- Y2C3N6 (C2/m), +1% uniaxial strain along [010]: r²SCAN (remark: doubtful) directional harmonic mean hole mass ⟨1/mh*⟩⁻¹ 1.582 m0
- SrMg2P2 (I4/mmm, #139): GGA-PBEsol bulk modulus K 49 GPa
- ScCoTiSi2 (C2/m), +1% biaxial strain in the (100) plane: r²SCAN lattice parameter along the a axis 9.503 angstrom, unit-cell edge length b 3.927 angstrom, lattice constant c 9.279 angstrom, mass per unit volume 4.604 g/cc, average nearest-neighbor distance ⟨dNN⟩ 2.423 angstrom, distance from cobalt to the closest atom in its first coordination shell 2.231 angstrom
- KLaFeCl6 (P312): GGA-PBEsol maximum local spin moment 3.480 μ_B
- Pu2Co (P-62m), +3.6% biaxial strain in the (0001) plane: r²SCAN (remark: doubtful: it relaxed to a cell whose proportions differ from the given one's by over 8%) density of states within about 0.2 eV of the Fermi energy 2.234 states/eV per atom, spin polarization near the Fermi level 64.84 %, maximum local spin moment 5.050 μ_B, E_strained − E_unstrained 5.025 meV atom⁻¹, mean biaxial stress (tension positive) 0.833 GPa
- V2Rh3Pt (Cmmm), +3% shear strain between [010] and [001]: AM05 density of states within about 0.2 eV of the Fermi energy 0.999 states/eV per atom
- Hf2Ti2Si3 (C2/m, #12): GGA-PBEsol cell volume per atom 16.4 Å³ per atom
- neptunium dodecaboride (Fm-3m, #225): GGA-PBEsol (remark: doubtful) magnetic moment per atom 0.24 Bohr magnetons per atom
- Ba2SO (Pmma, #51): r²SCAN lattice parameter along the a axis 7.164 angstrom, unit-cell edge length b 4.094 angstrom, lattice constant c 7.129 angstrom, mass per unit volume 5.126 g/cc, average nearest-neighbor distance ⟨dNN⟩ 2.877 angstrom
- InGa6P3As4 (R3m), +3% biaxial strain in the (0001) plane, other dimensions held: HSE calculated band gap 1.10 eV
- HfSn4Se10 (P-3m1), -3% uniaxial strain along [1-100]: rev-vdW-DF2 E_strained − E_unstrained 7.087 meV atom⁻¹, uniaxial stress (+ tensile, − compressive) -2.881 GPa
- Na2PtC6N6 (P-31m, #162), ε_biax = +1% in the (0001) plane: r²SCAN E_strained − E_unstrained 0.079 meV atom⁻¹, mean biaxial stress (tension positive) 0.219 GPa
- CsNaMgPb (Ama2), +1.5% uniaxial strain along [001]: r²SCAN longest Pb–neighbour distance in the first coordination sphere 2.832 angstrom
- CsMg4SbAs2 (P4/mmm): HSE cell volume per atom 29.0 Å³ per atom
- Na5AgAs2S8 (Pm, #6), uniaxially strained by +1.5% along [010]: r²SCAN lattice parameter along the a axis 6.799 angstrom, unit-cell edge length b 8.218 angstrom, lattice constant c 7.411 angstrom, mass per unit volume 2.523 g/cc, average nearest-neighbor distance ⟨dNN⟩ 2.364 angstrom, distance from sodium to the closest atom in its first coordination shell 2.688 angstrom
- MgCu2WN4 (I-42m), +3% uniaxial strain along [100]: HSE calculated band gap 0.00 eV
- CaAg2PbSSe3 (P1, #1): mTASK density of states within about 0.2 eV of the Fermi energy 0.412 states/eV per atom
- PdTe2Br6 (P-1, #2): LDA (remark: doubtful: it includes the strain energy of another functional's geometry) E_form -0.57 eV per atom
- Hg5ZnSe5Te (P3, #143), (0001) plane strained biaxially by +3%, remaining dimensions unchanged: r²SCAN E_strained − E_unstrained 16.83 meV atom⁻¹, mean biaxial stress (tension positive) 2.919 GPa
- CaSnF6 (Fm-3m): r2SCAN-L calculated smallest direct gap 5.958 eV
- RhNi6AgAl8 (Cmmm, #65): GGA-PBEsol cell volume per atom 12.4 Å³ per atom
- α-Bi2SeO5: r2SCAN+rVV10 cell volume per atom 15.7 Å³ per atom [lab value: volume = 15.91 Å³/atom (293 K, diffraction)]
- Sc2GaF9 (P-3m1, #164), uniaxially strained by -2.4% along [0001]: r²SCAN cell volume per atom 15.3 Å³ per atom
- Fe3Ni2 (P4/mmm), +0.8% uniaxial strain along [100]: MACE-MPA-0 (machine-learned potential) E_strained − E_unstrained 0.526 meV atom⁻¹, uniaxial stress (+ tensile, − compressive) 1.795 GPa